Computed values

At the HSE06 level, molybdenum trisulphide [Pnma, orthorhombic] shows a calculated energy band gap of 1.46 eV.
According to r²SCAN, Bi2Sn3P6 [R3m, rhombohedral] has a calculated energy band gap of 0.00 eV.
According to AM05, LaAuGa3 [I4mm, tetragonal] has a density of states within about 0.2 eV of the Fermi energy of 0.275 states/eV per atom.
At the SG4 level, CuZnIn [F-43m, cubic] shows a calculated energy band gap of 0.00 eV.
At the HSE06 level, Sc2NbZn [P4/mmm, tetragonal] shows a density of states within about 0.2 eV of the Fermi energy of 0.586 states/eV per atom, a Fermi velocity averaged over the Fermi surface of 3.950 10⁵ m/s, a GH of 57.24 GPa, a polycrystalline Young's modulus (Hill) of 142.1 GPa, a C11 of 169.9 GPa and a C12 of 30.38 GPa.
According to HSE06+D3(BJ), HfSnS3Se [Pm, monoclinic] has a formation energy of -1.13 eV per atom.
According to r²SCAN, silicon diselenide [C2221, orthorhombic] has a cell volume per atom of 28.7 Å³/atom. In the lab, SiSe2 (Ibam) shows a volume of 28.28 Å³/atom (diffraction).
At the N12 level, In3Al3P2Sb4 [P3m1, trigonal] shows a wavenumber of the lowest-lying optical phonon at the Brillouin zone centre (negative if imaginary) of 27.71 1/cm.
According to vdW-DF3-opt1, CaSr2Sb2 [P-3m1, trigonal] has a formation energy of -1.05 eV per atom.
According to PBEsol, In4Al2PSb5 [P3m1, trigonal] ((0001) plane strained biaxially by +1.5%) has an energy relative to the unstrained structure of 4.258 meV atom⁻¹ and an average in-plane stress (σxx + σyy)/2 (tensile > 0) of 1.430 GPa.
According to PBEsol, CoCuAl2 [Imm2, orthorhombic] has a wavenumber of the lowest-lying optical phonon at the Brillouin zone centre (negative if imaginary) of 166.6 1/cm.
According to optB86b-vdW, YAu2In2 [I4/mmm] has a density of states within about 0.2 eV of the Fermi energy of 0.482 states/eV per atom.
At the HSE06 level, tetragonal manganese mononitride (uniaxially strained by -3% along [110]) shows a calculated energy band gap of 0.00 eV.
According to r²SCAN, RbPBr6 [C2/m, monoclinic] (+3% (001) biaxial strain, out-of-plane dimension fixed) has an energy relative to the unstrained structure of 2.930 meV atom⁻¹ and an average in-plane stress (σxx + σyy)/2 (tensile > 0) of 0.401 GPa.
At the DD-RSH-CAM level, Na2HgS2 [I4/mmm, tetragonal] (fixed Na2HgSe2 cell) shows a calculated energy band gap of 3.66 eV.
At the r²SCAN level, KRb3Pd2H4 [Amm2, orthorhombic] (uniaxially strained by -1.6% along [010]) shows a wavenumber of the lowest-lying optical phonon at the Brillouin zone centre (negative if imaginary) of 38.94 1/cm.
According to r²SCAN, rocksalt strontia (uniaxially strained by +0.5% along [110]) has a calculated energy band gap of 3.74 eV. In the lab, unstrained SrO (Fm-3m) shows a band gap of 6.0 eV.
According to r²SCAN, TaNi2Ag [P4/mmm] (on the lattice of VNi2Ag) (remark: without LO-TO splitting) has a highest Γ-point phonon frequency of 276 1/cm.
According to PET-OMat-S (machine-learned potential), TaNi5 [Cmmm, orthorhombic] (-2.25% (001) biaxial strain, out-of-plane dimension fixed) (remark: without LO-TO splitting) has a highest Γ-point phonon frequency of 295 1/cm.
According to HSE06, Zn7Se4S2Te [Cm, monoclinic] (+5.4% shear deformation between [001] and [010]) has a calculated lowest direct band-gap energy E_dir of 1.833 eV, an energy relative to the unstrained structure of 8.407 meV atom⁻¹ and a shearing stress (τ) of 2.172 GPa.
According to TM, Ca2Pd3As [R-3m] has a calculated energy band gap of 0.00 eV.
At the PBEsol level, Cu3Au-type Pt3In (remark: without LO-TO splitting) shows a highest Γ-point phonon frequency of 187 1/cm.
At the r²SCAN level, LaBiTiAlO6 [R3, rhombohedral] shows a maximum atom-resolved spin moment of 0.676 μ_B.
According to HSE06, CaRu2GeP [I4mm, tetragonal] has a cell volume per atom of 16.8 Å³/atom.